Computed values

We ran HSE06 on AlInO3 [R3c] (on the lattice of ScInO3) and found that its calculated band gap is 3.10 eV.
We ran PBE on Hf2ZrTiO8 [I-4, No. 82] and found that its hole mass (harmonic mean over directions) is 1.625 m_e.
When hcp Y [P6_3/mmc, No. 194] (under biaxial strain of +1.2% in the (0001) plane) is calculated with PET-OMat-S (machine-learned potential), the volume is 33.4 Å³/atom. When unstrained Y (P63/mmc) is measured, the volume is 33.01 Å³/atom (diffraction).
When AlBiO3 [R-3, No. 148] is calculated with PBE+D3(BJ), the formation energy is -2.11 eV/atom.
We ran r2SCAN on CdZnSn4O10 [Amm2] (remark: doubtful) and found that its hole mass (harmonic mean over directions) is 1.253 m_e.
We ran rev-vdW-DF2 on NbMo3S7Se [P3m1, No. 156] (under biaxial strain of +0.5% in the (0001) plane) and found that its calculated band gap is 0.00 eV.
When ZnAg2Ge [Fm-3m, No. 225] is calculated with SevenNet-l3i5 (machine-learned potential), the elastic constant C11 is 71.16 GPa, the elastic constant C12 is 83.62 GPa and the elastic constant C44 is 1.34 GPa.
When Gd2Au2GaSb [P-6m2, No. 187] is calculated with PBE+U, the density of states at the Fermi level is 0.551 states/eV per atom and the largest spin moment on one atom is 6.947 μB.
When wurtzite MgS is calculated with PET-OMAD-S (machine-learned potential), the elastic constant C44 is 16.11 GPa, the Poisson's ratio (Hill average) is 0.373, the longitudinal speed of sound in a polycrystal is 6.058 km/s, the transverse speed of sound in a polycrystal is 2.724 km/s and the elastic Debye temperature is 323.8 K.
When a sheet of BiSbSeTe2 is calculated with PBE (remark: doubtful), the ionization energy is 5.22 eV.
When ordered Cd0.25Zn0.75Se [P3m1, No. 156] is calculated with HSE06, the calculated band gap is 2.02 eV. When Cd0.25Zn0.75Se (alloy, F-43m) is measured, the band gap is 2.46 eV (film, 15 K, photoluminescence).
When Cu3Au-type PdCu3 (+2% (111) biaxial strain, out-of-plane dimension fixed) is calculated with LDA (VWN), the density of states within about 0.2 eV of the Fermi level is 0.374 states/eV per atom and the mean Fermi velocity is 6.295 10⁵ m/s.
When ordered Mg0.25Zn0.75O [I-42m, No. 121] (under biaxial strain of +2.4% in the (001) plane) is calculated with PBEsol, the calculated smallest direct gap is 1.181 eV. When Mg0.25Zn0.75O (alloy, wurtzite, P63mc) is measured, the band gap is 3.8 eV (film, 300 K, optical absorption).
When SiCO4 [Cmmm, No. 65] (10 GPa) is calculated with LDA, the lattice constant a is 5.688 Å, the lattice constant b is 5.668 Å and the density is 4.369 g/cm³.
When CsH2PO4 [P21/m] (-1.5% uniaxial strain along [001]) is calculated with AM05, the volume is 14.5 Å³/atom. As measured, unstrained CsH2PO4 (P21/m) has a volume of 14.67 Å³/atom (diffraction).
When AuNiSeTe [R3m] (at 12 GPa) is calculated with r2SCAN, the mean Fermi velocity is 6.573 10⁵ m/s.